Calculated properties

compound & space group & case & functional & bulk modulus [GPa] & experiment \\
\hline
YScIn2N4 & P4mm, no. 99 & - & DFT (PBEsol) & 179 & - \\
AuAgCd2 & Fm-3m & - & DFT-LDA & 126 & - \\
TaAs (tantalum monoarsenide) & I4_1md, no. 109 & - & DFT (PBEsol) & 191 & - \\
Al2NP & P3m1, no. 156 & - & DFT (PBEsol) & 117 & - \\
α-magnesium dihydride & P4_2/mnm, no. 136 & - & DFT (PBEsol) & 52 & bulk modulus = 43 GPa (give or take 2, at room temperature) \\
GaBNAs & P-6m2, no. 187 & -0.5% equibiaxial strain in (0001) & PBE+D3(BJ) & 78 & - \\
Sc2NiPd & Fm-3m, no. 225 & - & DFT (PBEsol) & 122 & - \\
GaB3P4 & P-43m, no. 215 & - & DFT (PBE) & 131 & - \\
AlMo3 & P4/mmm, no. 123 & - & PET-MAD-S 1.6 (machine-learned potential) & 194 & - \\
CaMg2Bi2 & P-3m1 & - & DFT (PBEsol) & 38 & bulk modulus = 37 GPa (synchrotron XRD in a diamond anvil cell) \\
cubic cadmium(II) selenide & F-43m, no. 216 & +0.8% equibiaxial strain in (001) & DFT (PBEsol) & 51 & unstrained CdSe (wurtzite, P63mc): bulk modulus = 53 GPa \\
Mo3Cu & Pm-3m & - & PET-OMAD-S (machine-learned potential) & 232 & - \\
Sn2GeSi & P-4m2 & - & DFT (PBEsol) & 56 & - \\
CuPd3 & Pm-3m, no. 221 & - & PET-OMAD-S (machine-learned potential) & 180 & - \\
LiZnSb (lithium zinc antimonide) & P4/nmm, no. 129 & - & SevenNet-0 (machine-learned potential) & 34 & - \\
ZrPtSi & F-43m & - & DFT (PBEsol) & 169 & - \\
chalcopyrite magnesium germanium diphosphide & - & - & PET-OMAD-S (machine-learned potential) & 67 & - \\
NiAs-type platinum monobismuthide & - & - & PET-OMAD-S (machine-learned potential) & 110 & - \\
MoRuCo2 & P4/mmm, no. 123 & - & DFT (PBEsol) & 302 & - \\
SrAg3 & Pm-3m & - & DFT (PBEsol) & 53 & - \\
RuNbCN & R3m & - & DFT (PBEsol) & 270 & - \\
TiW3Al2C2 & P3m1, no. 156 & - & DFT (r2SCAN) & 201 & - \\
PdPt3 & Pm-3m & - & DFT (PBEsol) & 270 & - \\
KCu2Se2 & I4/mmm, no. 139 & - & DFT (PBEsol) & 38 & - \\